At the rMS-RPBEl level, CoSnGe(110) surface [F-43m] (film thickness 18.7 Å) shows a computed energy gap of 0.0 eV.

At the vdW-DF3-opt1 level, H_i⁰ in WTa2Zr2C5 [C2/m] (30-atom supercell) shows a density of states within about 0.4 eV of the Fermi energy of 0.271 states/eV per atom.

At the DFT (PBEsol) level, a neutral Ru-on-Zr antisite in Zr4Ru [I4/m] (25-atom cell, Ru-rich) shows an energy of formation of -0.1 eV.

According to B3PW91, BaS3 [Aea2] has a computed largest gap near E_F of 2.617 eV and a computed energy of the lowest unoccupied state relative to the highest occupied state of 2.617 eV. Experimentally, BaS3 (P-421m) has an optical gap of 2.6 eV (give or take 0.1, at room temperature, from a Tauc plot of transmittance, on a polycrystalline film).

At the r²SCAN+SOC level, Zn_Ag in In5Ag2Ca [Immm] (1/6 substitution) shows a density of states within about 0.4 eV of the Fermi energy of 0.294 states/eV per atom.

According to optPBE-vdW, potassium hexabromoosmate [C2/m] (remark: doubtful: it includes the strain energy of another functional's geometry) has a ΔH_f of -1.2 eV/atom.

At the HSE06 hybrid DFT level, In_Ge in NbTaGe [Pnma] (1/8 substitution) shows a density of states within about 0.4 eV of the Fermi energy of 0.290 states/eV per atom.

At the DFT-LDA level, Cu5Si2S7 [C2] shows a density of states within about 0.4 eV of the Fermi energy of 0.422 states/eV per atom.

According to DFT-LDA, V_Ca⁰ in Cu2MgCa2 [P-3m1] (30-atom supercell) has a density of states within about 0.4 eV of the Fermi energy of 0.646 states/eV per atom.

At the DFT (PBEsol) level, ZrRhAs [P-62m] shows a bulk modulus B of 191 GPa.

At the HSE06 hybrid DFT level, ZnCu2Br4(101) surface [I-42m] (film thickness 14.9 Å) shows an EA of 3.5 eV.

According to r2SCAN meta-GGA, Sc5GeSe5(100) surface [C2/m] (film thickness 17.1 Å) has an average nearest-neighbour interatomic distance of 2.665 angstrom, a slab thickness between the outermost nuclei of 15.80 angstrom and a closest atom–atom distance of 2.565 angstrom.

According to DFT-LDA, As_Sn (site 2 of 2) in Sn3Te4 [R-3m] (1/12 substitution) (remark: doubtful: it includes the strain energy of another functional's geometry) has a substitution energy E_sub of 0.7 eV.

At the SevenNet-l3i5 (machine-learned potential) level, Hg2CdZnS3Se [Pm] shows a ΔH_f of -0.4 eV/atom.

At the r²SCAN+SOC level, V_Al⁰ in Al3Ti2Hf2 [Cmmm] (28-atom supercell) shows a density of states within about 0.4 eV of the Fermi energy of 0.621 states/eV per atom.

At the r2SCAN meta-GGA level, Al2Ga3InN6 [P31m] shows a hole eff. mass (directional harmonic avg.) of 0.529 m₀.

According to r2SCAN meta-GGA, Cu_Pt in AuPd6Pt [P4/mmm] (1/4 substitution) has an a of 3.936 angstrom, a unit cell dimension c of 7.833 angstrom, an average distance from the dopant site to its 12 nearest neighbors of 2.733 angstrom and a volumetric strain based on volume per atom of -0.634 %.

At the HSE12s level, Sn4Au2Pd(010) surface [C2/m] (film thickness 6.3 Å) shows a density of states within about 0.2 eV of the Fermi energy of 0.346 states/eV per atom.

According to r2SCAN meta-GGA, a neutral O interstitial in Ba2InGa7 [P-4m2] (30-atom cell) has a maximum host-atom displacement of 0.404 angstrom.

At the Hartree-Fock level, N_O (5-fold site) in gadolinium aluminate [Imma] (1/24 substitution) (remark: doubtful) shows a computed largest gap near E_F of 11.78 eV. When undoped GdAlO3 (Pnma) is measured, the optical gap is 7.08 eV (host exciton energy).

According to r2SCAN meta-GGA, a neutral Xe interstitial in SrLaCu2As2 [P-3m1] (24-atom cell) has a density of states within about 0.4 eV of the Fermi energy of 0.345 states/eV per atom.

According to HSEsol, Sb_Mo (site 3 of 4) in Mo7TiN8 [P-6m2] (Sb doping level: 14.3%) has a density of states within about 0.4 eV of the Fermi energy of 0.254 states/eV per atom.

According to EV93, Mg_Sb (5-fold site) in a sheet of InSb2S4F (1/8 substitution) (remark: doubtful) has an EA of 5.3 eV.

At the r2SCAN meta-GGA level, P_C (site 4 of 6) in V3NbTa4C8 [Pmm2] (1/16 substitution) shows a density of states within about 0.4 eV of the Fermi energy of 0.395 states/eV per atom.

According to DFT-LDA, the (110) surface of Ca2NH [Fd-3m] (8.8 Å film) (remark: doubtful: it includes the strain energy of another functional's geometry) has an E_surf of 1.4 J m⁻².

According to HSE06 hybrid DFT, Au_Ag (site 2 of 2) in Al5Ag [P3m1] (1/8 substitution) has a density of states within about 0.4 eV of the Fermi energy of 0.324 states/eV per atom.

According to DFT (PBEsol), SnCdPb2Te4(11-20) surface [R3m] (film thickness 4.5 Å) has a computed lowest direct band-gap energy E_dir of 1.149 eV.

According to optB86b-vdW, the (001) surface of Mg5Rh4Ga2 [P-1] (14.9 Å film) has an E_vac − E_F of 4.5 eV.

According to DFT (PBEsol), the (110) surface of Ta3Mo3C4 [P4mm] (8.8 Å film) has a density of states within about 0.2 eV of the Fermi energy of 0.496 states/eV per atom.

According to vdW-DF3-opt2, Ga4Ti2La [I4/mmm] has a density of states within about 0.2 eV of the Fermi energy of 0.878 states/eV per atom.

According to DFT (PBEsol), MoTi2Ge2Si4 [C222] has a ΔH_f of -0.6 eV/atom.

According to r2SCAN meta-GGA, a (010) film of Sr4RhAg (about 14 Å thick (on the ordered crystal's own axes)) has a density of states within about 0.2 eV of the Fermi energy of 0.635 states/eV per atom.